First-principles data

Within LDA, Mo2S8SnTi (C2/m, no. 12) (remark: doubtful: it includes the strain energy of another functional's geometry) is found to have a formation energy of -0.81 eV/atom.

OZn was studied in HSE06@PBE, where its computed bandgap energy equals 2.58 eV. In experiments on it, the band gap is 3.2 eV (bulk).

Ge2PbSi(11-20) surface (R3m, no. 160) (4.2 Å film) was studied in PBEsol+D3(BJ), where its valence band maximum below the vacuum level equals 4.70 eV.

S replacing N (SN) (site 2 of 2) in Al5N6Sc (C2/m, no. 12) (1 in 18) was studied in WC (remark: doubtful), where its net spin magnetization integrated over the cell equals 0.000 μB and its max. atomic spin moment ms equals 0.000 μB.

AsKSn(10-10) surface (P6_3mc, no. 186) (3.6 Å film) was studied in r2SCAN, where its mean nearest-neighbour (NN) spacing equals 2.796 Å, its distance between the top and bottom atomic planes of the slab equals 4.091 Å and its separation of the closest pair of atoms equals 2.605 Å.

AlGe6Si5 (Cm, no. 8) (middle pair) was studied in PBE (remark: doubtful), where its defect pairing energy (negative when pairing is favourable) equals 0.014 eV.

AlB2-type B2Hf(11-20) surface (P6/mmm, no. 191) (9.4 Å film) was studied in r2SCAN, where its specific surface energy equals 3.80 J/m2.

BBe2F2KO3 (R32, no. 155) was studied in PBE, where its computed largest gap near EF equals 6.011 eV and its computed HOMO-LUMO gap equals 6.011 eV. In experiments on BBe2F2KO3 (R32), the optical gap is 8.43 eV (UV absorption edge).

A sheet of InGaSe2 (R3m) (3 layers) was studied in PBE+D3(BJ) (remark: doubtful), where its valence band maximum below the vacuum level equals 5.64 eV.

AlCNb2 MAX phase was studied in PBEsol, where its lattice parameter along the a axis equals 3.089 Å and its length of lattice vector c equals 13.84 Å. Experiment gives AlCNb2 (P63/mmc) a = 3.107, c = 13.888 Å (polycrystal, aluminium-poor samples).

The (001) surface of rutile SnO2 (P42/mnm) (8.0 Å film) was studied in vdW-DF-cx (remark: doubtful: it includes the strain energy of another functional's geometry), where its specific surface energy equals 2.18 J/m2.

alpha-quartz O2Si(0001) surface (9.1 Å film) was studied in PBE+D3, where its computed minimum direct band gap equals 3.839 eV. In experiments on bulk O2Si (P42/mnm), the optical gap is 8.75 eV (single crystal, 290 K, optical absorption threshold).

Within PBE, Ge2NiPd(010) surface (P2_1/m, no. 11) (3.6 Å film) is found to have a specific surface energy of 0.98 J/m2.

GaSb(110) surface (8.8 Å film) was studied in rev-vdW-DF2, where its CBM depth below vacuum equals 4.18 eV. In the lab, the (110) surface of GaSb (F-43m) shows an electron affinity of 4.06 eV (single crystal, (110) face, photoelectric threshold minus gap).

Cu replacing Mg (CuMg) in Cd2MgSe3 (P2_1, no. 4) (1 in 4) was studied in r2SCAN, where its computed largest gap near EF equals 1.173 eV and its computed HOMO-LUMO gap equals 0.000 eV.

Within revPBE, Bi2O2Se(101) surface (I4/mmm, no. 139) (11.2 Å film) is found to have a CBM depth below vacuum of 3.11 eV.

Within PET-OMAD-S+D3(BJ) (machine-learned potential), a neutral vacancy on the Ag sublattice (VAg) (site 2 of 2) in Ag2AlGaTe4 (I-4, no. 82) (32-atom cell, from the pure elements) is found to have an energy of formation of 0.00 eV.

Within PBEsol, Mo3NaSe3(0001) surface (P6_3/m, no. 176) (8.9 Å film) (remark: doubtful: the gap is so narrow that the bands may be crossed or inverted) is found to have a computed minimum direct band gap of 0.045 eV.

Within r2SCAN+rVV10, the (010) surface of Ga2AlAsSb2 (Imm2) (8.6 Å film) (remark: doubtful: it includes the strain energy of another functional's geometry) is found to have a specific surface energy of 0.71 J/m2.

The (11-20) surface of KBrF6 (R-3) (3.8 Å film) was studied in HSE06@PBE, where its valence band maximum below the vacuum level equals 9.30 eV.

Within PET-OMAD-S (machine-learned potential), InGaAlN3 (P3m1) is found to have a second-order elastic constant C44 of 64.33 GPa, a Poisson's ratio (Voigt–Reuss–Hill average) of 0.293 and a HV (empirical estimate) of 11.82 GPa.

Within PET-OMat-S (machine-learned potential), GaInSb2(11-20) surface (P3m1, no. 156) (6.7 Å film) is found to have a specific surface energy of 0.34 J/m2.

CoFeMn(100) surface (Fmm2, no. 42) (6.8 Å film) was studied in PBEsol, where its work function Φ equals 4.07 eV.

Within PBEsol, the (010) surface of TiMoSi2 (P-6m2) (5.8 Å film) is found to have a work function Φ of 3.78 eV.

Within MS2, 4H-Ge(0001) surface (20.0 Å film, hydrogen-capped) is found to have a CBM depth below vacuum of 4.23 eV.

A neutral vacancy on the Cr sublattice (VCr) in a sheet of ClCrO (24-atom cell) was studied in vdW-DF-C09, where its net spin magnetization integrated over the cell equals 18 μB and its max. atomic spin moment ms equals 2.497 μB.

Within optB86b-vdW, Pb2W(0001) surface (P6_222, no. 180) (12.7 Å film) is found to have a N(E) within ~0.2 eV of EF of 0.864 states/eV per atom.

Zn replacing Al (ZnAl) in AlCu2InO4 (P-1, no. 2) (1 in 4) was studied in WC (remark: doubtful: it includes the strain energy of another functional's geometry), where its ΔE_sub equals 4.13 eV.

Within HSE06, P replacing S (PS) in a sheet of MoS2 (7.14% P) (remark: doubtful) is found to have a CBM depth below vacuum of 5.74 eV.

Within PBE, the (11-20) surface of W6Mo (R-3) (11.9 Å film) is found to have a work function Φ of 4.40 eV.

Within PBEsol, AlN2Y(11-20) surface (R-3m, no. 166) (8.0 Å film) is found to have a mean nearest-neighbour (NN) spacing of 2.059 Å, a distance between the top and bottom atomic planes of the slab of 6.704 Å and a separation of the closest pair of atoms of 1.962 Å.

Within PBE, Al2NbRu4Ti (R-3m, no. 166) is found to have a cell volume per atom of 14.5 Å3/atom.